{"formula": "MgCd2O3", "sg": "Cmc21, no. 36", "case": "(310) slab", "xc": "r²SCAN", "specific surface energy [J m-2]": 1.09}
{"formula": "TiNb2C3", "sg": "P-3m1, no. 164", "xc": "r²SCAN", "volumetric mass density [g/cm³]": 6.85, "E_hull (compound itself excluded from the hull) [meV/atom]": 10, "atomization energy per atom [eV/atom]": 7.50, "density of states at the Fermi level [per eV per atom]": 0.31}
{"formula": "NbRh", "sg": "P4/mmm", "xc": "r²SCAN", "total magnetic moment per atom [μB/atom]": 0.00}
{"formula": "SrSnTeO6", "sg": "P312", "xc": "HSE", "calculated direct gap E_g^dir [eV]": 4.72}
{"formula": "Mg3V2O8 (magnesium orthovanadate)", "sg": "Cmce, no. 64", "expt.": "optical gap 3.85 eV (fundamental absorption boundary, optical absorption)", "xc": "HSE", "calculated direct gap E_g^dir [eV]": 4.97}
{"formula": "monoclinic iron phosphate", "expt.": "FePO4 (heterosite, Pnma): formation enthalpy -299.6 kcal/mol, or -2.165 eV/atom", "xc": "HSE", "E_f [eV/atom]": -2.14}
{"formula": "K4Hf5O12", "sg": "P-3m1", "xc": "DD-r²SCANH with spin-orbit coupling", "calculated band-gap energy [eV]": 5.89}
{"formula": "CrIrO4", "sg": "Cmmm, no. 65", "xc": "r²SCAN+U", "E_f [eV/atom]": -1.59}
{"formula": "NaCo3O6", "sg": "C2", "xc": "r²SCAN+U", "E_f [eV/atom]": -1.21}
{"formula": "Hg2SnSiP4", "sg": "I-4, no. 82", "xc": "HSE", "calculated band-gap energy [eV]": 1.17}
{"formula": "Sc3ZrO", "sg": "P4/mmm", "case": "(100) surface", "xc": "PET-MAD, on structures that it relaxed and DFT didn't", "remark": "on the ScZr side of (100), with the saddle 0.30 eV below the gas", "energy barrier for dissociating gaseous NH3 on the surface from a machine learning force field (MLFF), with structures optimised by the same model [eV]": 0.00}
{"formula": "Ta3Ge", "sg": "P42/n", "case": "(110) surface", "xc": "PET-MAD", "adsorption energy of intact H2 from a machine-learned potential, with geometries optimized by the same potential [eV]": -0.41}
{"formula": "GeTe2 (germanium ditelluride)", "sg": "P-3m1, no. 164", "xc": "r²SCAN+rVV10", "volumetric mass density [g/cm³]": 6.67, "E_hull (compound itself excluded from the hull) [meV/atom]": 97, "atomization energy per atom [eV/atom]": 2.95, "density of states at the Fermi level [per eV per atom]": 0.51}
{"formula": "pyrochlore neodymium hafnate", "xc": "r²SCAN", "B_0 [GPa]": 181}
{"formula": "Ta3V7Si6", "sg": "P-62m, no. 189", "xc": "r²SCAN", "volumetric mass density [g/cm³]": 7.97, "E_hull (compound itself excluded from the hull) [meV/atom]": 20, "atomization energy per atom [eV/atom]": 5.89, "density of states at the Fermi level [per eV per atom]": 0.53}
{"formula": "CdZn3O4", "sg": "I-42m, no. 121", "expt.": "CdZn3O4 (alloy, P63mc): band gap 2.46 eV (film, near-band-edge luminescence)", "xc": "HSE", "calculated band-gap energy [eV]": 1.89}
{"formula": "NaBaNdWO6", "sg": "F-43m, no. 216", "xc": "r²SCAN", "remark": "4f moments left out", "total magnetic moment per atom [μB/atom]": 0.00}
{"formula": "CdBeTe2", "sg": "Pna21, no. 33", "case": "(010) slab", "xc": "r²SCAN+rVV10", "ionization potential [eV]": 5.53}
{"formula": "rock-salt MgS", "sg": "Fm-3m", "expt.": "volume 17.61 Å³/atom (diffraction)", "xc": "r²SCAN", "atomic volume [Å^3/atom]": 17.5}
{"formula": "β-yttrium disilicate", "sg": "C2/m, no. 12", "case": "interstitial carbon atom", "xc": "the study of a defect (r²SCAN, against HSE06's band edges)", "ΔE_f of the defect at midgap under optimal growth conditions for its formation [eV]": 4.63, "energy to form the interstitial from its elemental reservoir at a mid-gap Fermi level [eV]": 4.63}
{"formula": "ZrCuSn", "sg": "Pnma", "xc": "r²SCAN", "atomic volume [Å^3/atom]": 18.6}
{"formula": "Ti5Si3 (pentatitanium trisilicide)", "sg": "P63/mcm, no. 193", "case": "no spin", "expt.": "Ti5Si3 (P63/mcm): volume 15.57 Å³/atom (diffraction)", "xc": "r²SCAN", "atomic volume [Å^3/atom]": 15.3}
{"formula": "Ge3Si", "sg": "P-4m2", "case": "start: r²SCAN", "xc": "GW (G0W0 from r²SCAN)", "calculated band-gap energy [eV]": 1.03}
{"formula": "MgGeTeO6", "sg": "P-31c, no. 163", "case": "vacant oxygen site", "xc": "the study of a defect (r²SCAN, against HSE06's band edges)", "ΔE_f of the defect at midgap under optimal growth conditions for its formation [eV]": 2.25}